Simulation summary

We ran revPBE on tetragonal Ti2CrMoAl12 (space group P4/mmm) and found that its net magnetic moment is 0.11 μB per atom.
When VMoNbO6 (space group Cm) is calculated with GGA-PBE, the net magnetic moment is 0.44 μB per atom.
We ran DFT-LDA on L12 Ni3Fe and found that its net magnetic moment is 1.17 μB per atom. When Ni3Fe (Pm-3m) is measured, the saturation moment per atom is 1.2 μB (Cu3Au type, ordered, approximate).
When rhombohedral CdCoO2 (space group R-3m) is calculated with HSE, the net magnetic moment is 0.75 μB per atom.
We ran r²SCAN+rVV10 on a two-dimensional (2D) nanosheet of MgNiCl4 and found that its net magnetic moment is 0.33 μB per atom.
We ran GGA-PBE on orthorhombic Li2NiCl4 (space group Cmmm) and found that its net magnetic moment is 0.29 μB per atom.
When tetragonal LaVO2S (space group P4/mmm) is calculated with GGA-PBE (remark: not the ground state), the net magnetic moment is 0.29 μB per atom.
We ran rev-vdW-DF2 on hexagonal FeVN2Cl2 (space group P-6m2) (+2% uniaxial deformation along [1-100]) and found that its net magnetic moment is 0.75 μB per atom.
When trigonal ordered ReS1.5Te0.5 (space group P3m1) is calculated with GGA-PBEsol, the net magnetic moment is 0.00 μB per atom.
When orthorhombic Pb5ZrCr4O15 (space group Cmm2) is calculated with PBE+U, the net magnetic moment is 0.00 μB per atom.
When hexagonal MoVS4 (space group P-6m2) (+1% biaxial strain parallel to (0001)) is calculated with DFT-LDA, the net magnetic moment is 0.03 μB per atom.
We ran SCAN on Ag2PtNi (space group P3m1) and found that its net magnetic moment is 0.29 μB per atom.
We ran GGA-PBEsol on hexagonal LaFeNi4 (space group P-6m2) ((0001) plane strained biaxially by +2.25%, remaining dimensions unchanged) and found that its net magnetic moment is 0.65 μB per atom.
We ran PBE+U on Cs2Ag2CrO4 (space group C2/m) and found that its net magnetic moment is 0.23 μB per atom.
When Y2CoAl6Si4 (space group R-3m) is calculated with GGA-PBE, the net magnetic moment is 0.00 μB per atom.
We ran PW91 on MnP-type cobalt arsenide ((001) plane strained biaxially by +3%, remaining dimensions unchanged) and found that its net magnetic moment is 0.13 μB per atom.
When tetragonal La2NiGeO6 (space group P4/mmm) is calculated with SCAN, the net magnetic moment is 0.19 μB per atom.
When hexagonal CsBe3MnF9 (space group P-6c2) is calculated with PBE+U, the net magnetic moment is 0.36 μB per atom.
When rhombohedral bismuth ferrite (space group R3m) is calculated with GGA-PBEsol, the net magnetic moment is 0.61 μB per atom. As measured, BiFeO3 (perovskite) has a saturation moment per atom of 0.01 μB (in a saturating field, 5 K, weak ferromagnetism of canted antiferromagnet, epitaxial film, SQUID magnetometry).
When orthorhombic iron selenide (space group Cmme) is calculated with HSE03, the net magnetic moment is 0.00 μB per atom.
We ran GGA-PBEsol on Fe3Co2Ni (space group P-3m1) (+0.75% biaxial strain in the (0001) plane) and found that its net magnetic moment is 2.02 μB per atom.
We ran rev-vdW-DF2 on FeNiSSe (space group Pmm2) (-2% biaxial strain in the (001) plane) and found that its net magnetic moment is 0.00 μB per atom.
We ran GGA-PBE on hexagonal perovskite rubidium nickel chloride (-3% biaxial strain parallel to (0001)) and found that its net magnetic moment is 0.40 μB per atom.
When cubic Ru2CoNi (space group Fm-3m) (P = 6 GPa) is calculated with GGA-PBEsol, the net magnetic moment is 0.46 μB per atom.
We ran LAK on PrOBr (space group P4/nmm) and found that its net magnetic moment is 0.67 μB per atom.
When triclinic Ag6TiV2F18 (space group P1) is calculated with PBE+U, the net magnetic moment is 0.07 μB per atom.
We ran PBE+U on rhombohedral GdFe12C6 (space group R-3m) and found that its net magnetic moment is 0.36 μB per atom.
When MnFe2O4 (space group Fd-3m) is calculated with GGA-PBEsol, the net magnetic moment is 1.00 μB per atom. When MnFe2O4 (Fd-3m) is measured, the saturation moment per atom is 0.654 μB (spinel, ceramic, extrapolated to 0 K, fired at 1400 C, same for oxygen pressures 2e-4 to 2e-1 atm).
When Cr2SeTe (space group Amm2) (-2.25% biaxial strain in the (100) plane) is calculated with GGA-PBEsol, the net magnetic moment is 0.00 μB per atom.
When a two-dimensional (2D) nanosheet of ordered W0.5Mo0.5VO5 (biaxially strained in plane by +1%) is calculated with HSEsol, the net magnetic moment is 0.14 μB per atom.
When orthorhombic PdNi3 (space group Cmmm) (+1% uniaxial deformation along [001]) is calculated with GGA-PBE, the net magnetic moment is 0.59 μB per atom. Experimentally, unstrained Ni0.75Pd0.25 (alloy, Fm-3m) has a saturation moment per atom of 0.59 μB.
When Fe4Co3Ni (space group Im-3m) is calculated with GGA-PBE, the net magnetic moment is 2.13 μB per atom.